Simulation summary

DFT-r2SCAN predicts that SnInCuGeAs$_4$ (I$\bar{4}$) has an E$_f$ of -0.1 eV per atom.

revTPSS predicts that AlFe$_3$ (Pm$\bar{3}$n) has a maximum on-site magnetic moment of 2.27 Bohr magnetons, a net magnetization of 1.63 T, an absolute value of the spin polarization at E$_F$ of 9 % and a magnetic energy difference ΔE = E$_{other}$ − E$_{FM}$ (lowest-energy other order) of 127 meV per magnetic atom. In the lab, AlFe3 (Fm-3m) shows a saturation magnetisation of 1.1 T (293 K). In the lab, AlFe3 (phase not stated) shows an ordered moment of 1.46 μB (for Fe, Fe_A site, simple-cubic sublattice, neutron diffraction).

DFT-r2SCAN gives Ti$_3$LaSr$_2$H$_3$O$_6$ (P6$_3$/mmc) a magnetic moment per atom of 0.0 μB per atom.

r²SCAN+rVV10 predicts that La2FeTe4 (I4/mmm) has a crystallographic density D$_x$ of 6.92 g cm⁻³, a formation energy with respect to competing phases of 87 meV atom⁻¹, an atomization energy per atom of 4.66 eV per atom and a density of states at the Fermi level of 0.28 per eV per atom.

r²SCAN+rVV10 gives Mn$_3$As$_2$ (C2/m) an E$_f$ of -0.4 eV per atom.

r²SCAN+rVV10 predicts that MoTaRhO$_7$ (P2$_1$2$_1$2) has an E$_f$ of -2.2 eV per atom.

DFT-r2SCAN predicts that the (010) surface of BiTlKF$_6$ (Pmmm) has a surface energy σ of 0.2 J/m2.

r²SCAN+U gives tetragonal rutile VO$_2$ an E$_f$ of -2.4 eV per atom. Measurements on it find a formation enthalpy of -713 kJ/mol (tetragonal).

DFT-r2SCAN predicts that GaMn$_3$N (Cmcm) has a volume of 12 Å^3/atom. In experiments on GaMn3N (Pm-3m), the volume is 11.85 Å³/atom (diffraction).

DFT-r2SCAN predicts that GaSmRbH$_7$ (P2$_1$) has a crystallographic density D$_x$ of 3.45 g cm⁻³ and a formation energy with respect to competing phases of 50 meV atom⁻¹.

DFT-r2SCAN gives Rh$_9$Zr$_4$Sc$_6$Y$_4$B$_{22}$ (P6/mmm) a magnetic moment per atom of 0.0 μB per atom.

DFT-r2SCAN predicts that Cu2Zn3O4 (Cc) has a crystallographic density D$_x$ of 6.04 g cm⁻³, a formation energy with respect to competing phases of 54 meV atom⁻¹, an atomization energy per atom of 3.83 eV per atom and a density of states at the Fermi level of 0.01 per eV per atom.